First-principles data

r²SCAN run on Li₅GaF₈ [#212] finished: bulk elastic modulus = 61 GPa
HSE06 run on ordered K₀.₂Na₀.₈Cl [#166] finished: computed band-gap energy = 6.54 eV
r2SCAN+rVV10 run on ZnAlSbTe [#25] finished: bulk elastic modulus = 53 GPa
r2SCAN+rVV10 run on CsSnSeS₂ [#2] finished: bulk elastic modulus = 19 GPa
r²SCAN run on Ba₂YCu₄O₈ [#65] finished: volume = 13.4 Å3/atom; vs observed: volume 13.49 Å³/atom (295 K, diffraction)
r²SCAN run on Sc₄TaN₅ [#87] finished: total magnetic moment per atom = 0.00 μB/atom
r2SCAN+rVV10 run on BiInS₃ [#11] finished: computed band-gap energy = 1.41 eV; vs observed: BiInS3 (Pnma): band gap 1.3 eV (film, 500 nm, optical absorption)
r²SCAN run on AlCrF₆ [#225] finished: ΔEf = -3.48 eV atom⁻¹
r²SCAN run on Ti₃WN₄ [#221] finished: modulus of rigidity (G) = 173 GPa, elastic modulus = 441 GPa
r2SCAN+rVV10 run on gunningite (ZnSO₄·H₂O), (010) surface finished: surface energy = 0.70 J/m²
r2SCAN+rVV10 run on KCaSiO₃(OH) [#4] finished: volume = 12.5 Å3/atom
r2SCAN+DMFT at 600 K run on Ru₂O₅ [#15] finished: magnetic-ion contribution to the states at the poorer edge of the DMFT gap (0 if there is no gap or a wide band sets it) = 0.00 %
r²SCAN run on farringtonite Mg₃(PO₄)₂(131̄) surface [#14] finished: surface energy = 0.97 J/m²
r2SCAN+rVV10 run on Ca₂C₃ [#12] finished: D_calc = 2.67 g/cm^3, E_compound − E_competing phases = -163 meV/atom, crystal binding energy relative to isolated atoms = 5.81 eV atom⁻¹
r2SCAN+U run on Ba₂CeMnO₅ [#14] finished: maximum on-site magnetic moment = 3.86 μ_B, magnetisation μ0M = 0.00 T, energy by which FM order is favored over the best competing order = -2 meV per magnetic atom
r²SCAN run on Ba₃SrSb₂O₉(102) surface [#2] finished: surface energy = 1.03 J/m²
r²SCAN run on Sc₄HfN₄ [#166] finished: modulus of rigidity (G) = 95.7 GPa, elastic modulus = 240 GPa
HSE06 run on pyrochlore Gd₂Sn₂O₇ finished: average altermagnetic spin splitting (HSE06) = 0.0258 eV
r²SCAN run on MoCoSi [#62] finished: D_calc = 8.13 g/cm^3, E_compound − E_competing phases = 19 meV/atom, crystal binding energy relative to isolated atoms = 5.41 eV atom⁻¹, DOS at EF = 0.52 per eV per atom
r²SCAN run on Ca2CuNiN2 [Pmmm] finished: modulus of rigidity (G) = 56 GPa, elastic modulus = 144 GPa
r2SCAN+rVV10 run on CeHfF₇ [#4] finished: D_calc = 5.05 g/cm^3, E_compound − E_competing phases = 58 meV/atom, crystal binding energy relative to isolated atoms = 6.12 eV atom⁻¹
r²SCAN run on Ti₃SnO₈(021) surface [#3] finished: surface energy = 1.29 J/m²
HSE06 run on Cu2CdSiTeS3 [Pmn21] finished: computed min. direct gap = 1.78 eV, computed energy gap including spin-orbit interaction = 1.59 eV
r²SCAN run on hexagonal perovskite BaNiO₃ finished: D_calc = 6.13 g/cm^3, E_compound − E_competing phases = -106 meV/atom, crystal binding energy relative to isolated atoms = 5.00 eV atom⁻¹
r²SCAN run on hexagonal Mn₅Si₃ finished: ΔEf = -0.38 eV atom⁻¹; vs observed: formation enthalpy -230.1 kJ/mol, or -0.29813 eV/atom
r²SCAN run on Sr4Mo3O10 [I4/mmm] finished: total magnetic moment per atom = 0.00 μB/atom
G0W0 from r2SCAN, before the exciton run on Al2SiTe [I-42d] finished: computed G₀W₀ quasiparticle gap (excitonic effects neglected) = 1.85 eV
r²SCAN run on HfZr3C2 [R-3m] finished: bulk elastic modulus = 138 GPa
optB86b-vdW run on Nd₂BC [#12] (remark: 4f moments left out) finished: total magnetic moment per atom = 0.00 μB/atom
r2SCAN with spin-orbit coupling in second variation run on Mn₄N₃ [#123] finished: r2SCAN orbital moment on the atom with the largest magnetic moment = -0.005 μ_B
r²SCAN run on Na₂HgGeSe₄(310) surface [#121] (remark: perhaps lowered by a distortion) finished: surface energy = 0.28 J/m²
HSE06 run on Mg₄TeSe₂S [#115] finished: computed min. direct gap = 3.01 eV, computed energy gap including spin-orbit interaction = 2.75 eV